Calculated properties

r²SCAN+rVV10 gives BiTlCs₂Cl₆ (P2₁/c, no. 14) a volume of 33.4 Å^3/atom.
DFT-r2SCAN predicts that Cs₃NiO₆ (P1̄, no. 2) has an E_form of -1.07 eV/atom.
r²SCAN+U+rVV10 gives MnBr₂ (I4̄2d, no. 122) a calculated band gap E_g of 4.21 eV. Experimentally, MnBr2 (P-3m1) has a band gap of 5.1 eV (film, 2 layers, 1.7 K, scanning tunnelling spectroscopy).
r²SCAN+U gives CrMnLiO₄ (Pmc2₁, no. 26) an E_form of -2.17 eV/atom.
rev-vdW-DF2 predicts that Ta₃K₂I₆Cl₃ (C2/m, no. 12) has a mass density of 5.31 g/cm^3.
DFT-HSE06 predicts that PtSnTe (Pca21) has a calculated band gap E_g of 0.19 eV.
DFT-r2SCAN predicts that Li3BiF6 (Cc) has a net spin moment of 0.00 μ_B/atom.
DFT-r2SCAN gives La2CAs (I-42d) a volume of 23.3 Å^3/atom.
r²SCAN+rVV10 gives Sr(OH)2 (Pnma) a mean linear thermal expansion coefficient at 300 K within the full quasi-harmonic approximation (r2SCAN) of 22.2 ×10⁻⁶ K⁻¹ and a degree of cancellation of the positive CTE contribution by negative thermal expansion (NTE) modes at T = 300 K, calculated with r2SCAN of 9 %.
r²SCANh gives ordered MgTe₀.₂₅Se₀.₇₅ (P6₃mc, no. 186) a calculated band gap E_g of 3.66 eV.
DFT-PBE predicts that PtPaSi (P6̄m2, no. 187) has a volume of 19.6 Å^3/atom.
DFT-HSE06 gives Rb2Y2SnSe5 (P21/m) a calculated band gap E_g of 1.42 eV.
DFT-r2SCAN predicts that ordered Na₀.₅Li₀.₅BaF₃ (P4/mmm, no. 123) has a volume of 13.7 Å^3/atom.
r²SCAN+rVV10 predicts that Sr2GeSe4 (Ama2) has a calculated direct gap E_g^dir of 2.12 eV. Experimentally, Sr2GeSe4 (Ama2) has a band gap of 2.0 eV (optical).
DFT-r2SCAN predicts that Au₄Pt₁₃Sr₂ (C2/m, no. 12) has a volume of 17.9 Å^3/atom.
the RPA on formation and cohesion (on PBEsol's orbitals) gives In₂Pt (Fm3̄m, no. 225) (remark: from fcc In) a formation energy from exact exchange plus RPA correlation (EXX+RPA) of -0.53 eV/atom.
r²SCAN+rVV10 predicts that Eu₂HBO₃ (C2/m, no. 12) has a mass density of 6.57 g/cm^3, a ΔE vs. competing phases of 120 meV/atom, a cohesive energy per atom of 5.64 eV/atom and a D(E_F) of 0.07 per eV per atom.
DFT-r2SCAN predicts that HgPbF₄ (Fddd, no. 70) has a bulk modulus of 66 GPa.
DFT-r2SCAN gives HfCaF₆ (P3̄1c, no. 163) an E_form of -4.13 eV/atom.
r²SCAN+rVV10 gives AgBI₄ (P4̄2c, no. 112) a mass density of 4.79 g/cm^3 and a cohesive energy per atom of 2.67 eV/atom.
DFT-HSE06 gives CdCaO₂ (I4₁/amd, no. 141) a calculated direct gap E_g^dir of 3.51 eV. As measured, Cd0.5Ca0.5O (alloy, Fm-3m) has an optical gap of 2.83 eV.
DFT-r2SCAN gives Co₂HfSi₂ (I4/mmm, no. 139) a mass density of 8.96 g/cm^3, a ΔE vs. competing phases of -11 meV/atom, a cohesive energy per atom of 5.72 eV/atom and a D(E_F) of 0.40 per eV per atom.
r²SCAN+rVV10 predicts that ilmenite-type MnGeO₃ has a largest local moment of 4.09 Bohr magnetons, a μ_0M of 0.00 T and an energy change from FM to the most stable non-FM ordering of -60 meV per magnetic atom. Experiment gives it an ordered moment of 4.6 μB (for Mn, 4.2 K, time-of-flight neutron powder diffraction).
DFT-r2SCAN gives Si₃O₄Br₂Cl₂ (I4̄, no. 82) a mass density of 2.10 g/cm^3, a ΔE vs. competing phases of 14 meV/atom and a cohesive energy per atom of 4.95 eV/atom.